Simulation summary

Compound	Space group	System	measured	Functional	Remark	Result
La2Au4GaSi3	P-4m2	Pb on the Si site (4-fold site), 1-in-12 replacement	-	PET-MAD-S 1.6 (machine-learned potential)	-	substitution energy 0.76 eV
CoAg3Cu2 (100) surface	C2/m	4.1 Å thick layer	-	HSE12	doubtful	work function 4.18 eV
IrB (iridium monoboride)	P-6m2	Cl on the B site, 1-in-18 replacement	-	PET-OMat-S (machine-learned potential)	-	substitution energy 3.52 eV
HSbS2	P-1	neutral vacant S site (next to 1 H), 32-site supercell, all Δμ = 0 relative to the elemental phases	-	rVV10	-	defect formation energy 1.33 eV
Ca6PdAu5	Cmmm	(010) surface, 15.1 Å film	-	r2SCAN+SOC	doubtful: it includes the strain energy of another functional's geometry	surface energy 0.72 J/m²
SnGe4S2Se3 (11-20) surface	R3m	3.9 Å thick layer	-	hybrid DFT (HSE06)	-	ionization potential 5.33 eV
BaPtGe3	Fmm2	-	BaPtGe3 (I4mm): volume = 21.31 Å³/atom (293 K, diffraction)	DFT-PBEsol	-	volume 21.1 Å³ per atom
Zr5Sn3P	P63/mcm	-	-	hybrid DFT (HSE06)	-	density of states within about 0.4 eV of the Fermi level 0.404 states/eV per atom
Hf5Zn3	P4/mmm	(110) surface, 11.3 Å film	-	N12	-	density of states within about 0.2 eV of the Fermi level 0.927 states/eV per atom
TaO2F (tantalum dioxyfluoride)	Ima2	-	TaO2F (Pm-3m): optical gap = 4.1 eV (powder, diffuse reflectance)	DD-r2SCANH	-	computed widest gap near the Fermi level 4.837 eV; computed gap between filled and empty levels 4.837 eV
Hf4SeS	P-6m2	N on the S site, 1-in-4 replacement	-	hybrid DFT (HSE06)	-	substitution energy 1.20 eV
Zr3TaC2N2	R-3m	-	-	SG4	-	density of states within about 0.2 eV of the Fermi level 0.299 states/eV per atom
TiCl3 (titanium trichloride)	C2/c	-	volume = 23.45 Å³/atom (diffraction)	rVV10	-	volume 22.9 Å³ per atom
MgPb2SnS4	P-1	Bi substituting for Mg, 1 in 4	-	PET-MAD-S 1.6 (machine-learned potential)	-	substitution energy 2.77 eV
FrNbOBr4	C2	N substituting for O, 1 in 5	-	DFT (r2SCAN)	-	lattice constant a 13.41 Å; lattice constant b 4.134 Å; lattice constant c 8.637 Å; mean distance from the doped site to its nearest neighbour 1.819 Å; change in volume per atom -0.113 %
Rh4NiSi2	R-3m	-	-	hybrid DFT (HSE06)	-	density of states within about 0.4 eV of the Fermi level 0.505 states/eV per atom
Ir4Ni (100) surface	I4/m	6.0 Å thick layer	-	hybrid DFT (HSE06)	-	computed band gap 0.00 eV
Zn8S2TeSe5	Pm	-	-	LC-ωPBE	-	computed band gap 6.76 eV
Na3Pt10Si5	R32	Au on the Pt site (site 1 of 3), 1-in-20 replacement	-	HISS	-	density of states within about 0.4 eV of the Fermi level 0.215 states/eV per atom
monoclinic gallium(III) sulfide	-	As on the S site (site 1 of 3), 1-in-24 replacement	undoped Ga2S3 (Cc): band gap = 2.8 eV	DFT-PBEsol	-	computed widest gap near the Fermi level 1.531 eV; computed gap between filled and empty levels 0.000 eV
HfSnPtSe6	Cm	two-dimensional structure, 2L	-	r2SCAN+D3(BJ)	-	ionization potential 5.89 eV
Mg2Rh (001) surface	Cmcm	13.4 Å thick layer	-	DFT (r2SCAN)	-	mean distance to the nearest neighbour 2.633 Å; distance between the film's outermost nuclei 12.82 Å; shortest distance between two atoms 2.549 Å
Rb2AgBr3	Pnma	-	-	DFT-PBEsol	-	lattice constant a 9.533 Å; lattice constant b 4.594 Å; lattice constant c 18.52 Å
TaRu3Co2Al4	Amm2	-	-	DFT (r2SCAN)	doubtful	largest spin moment on one atom 0.476 μB